Computed values

| Compound | Space group | Case | measured | Method | Remark | Formation energy [eV/atom] |
|---|---|---|---|---|---|---|
| rhombohedral BrClK$_2$ | R$\bar{3}$m, No. 166 | - | - | WC | - | -2.1 |
| strontiofluorite (F$_2$Sr) | - | - | formation enthalpy -1217.1 kJ/mol, or -4.2049 eV/atom (298 K) | r²SCAN | - | -4.2 |
| cubic AsGa | - | - | formation enthalpy -87.8 kJ/mol, or -0.455 eV per atom (at 298 K, by tin solution calorimetry) | GGA-PBEsol | - | -0.3 |
| cubic PbTiO3 | Pm-3m | started as Pm-3m | PbTiO3 (tetragonal, P4mm): formation enthalpy -1145.2 kJ/mol (298 K) | r²SCAN | - | -2.6 |
| monoclinic Co$_2$PdRuSi$_8$ | P2/m, No. 10 | - | - | MACE-MPA-0 (machine-learned potential) | - | -0.4 |
| MoCrO6 | Amm2 | - | - | rev-vdW-DF2 | - | -1.9 |
| FeVHo2O6 | #14 | - | - | PBE+U | - | -3.1 |
| Zr2Si3C2Ge3 | R3m | - | - | PET-OMat-S (machine-learned potential) | - | 0.2 |
| trigonal MoN$_4$TaW$_2$ | P$\bar{3}$m1, No. 164 | - | - | MACE-MPA-0 (machine-learned potential) | - | -0.4 |
| monoclinic InS | C2/m, No. 12 | - | InS (Pnnm): formation enthalpy -140.6 kJ/mol (298 K) | PET-OMAD-S (machine-learned potential) | doubtful: it includes the strain energy of another functional's geometry | -0.5 |
| NbHfPb2O6 | #123 | - | - | DFT-LDA | doubtful: it includes the strain energy of another functional's geometry | -2.7 |
| SrPbTi2O6 | Pmm2 | - | - | LAK | doubtful: it includes the strain energy of another functional's geometry | -3.1 |
| rhombohedral CHfNTi | R3m, No. 160 | - | - | PET-OMAD-S (machine-learned potential) | - | -1.5 |
| rhombohedral O$_3$PbZr | R3m, No. 160 | - | - | GGA-PBEsol | - | -2.6 |
| orthorhombic AgPtW$_2$ | Pmm2, No. 25 | - | - | PET-OMat-S (machine-learned potential) | - | 0.2 |
| C14 Mn$_2$Zr | P6$_3$/mmc, No. 194 | - | formation enthalpy -74.1 kJ/mol, or -0.256 eV/atom (powder, high-temperature direct synthesis calorimetry) | LAK | doubtful: it includes the strain energy of another functional's geometry | 0.4 |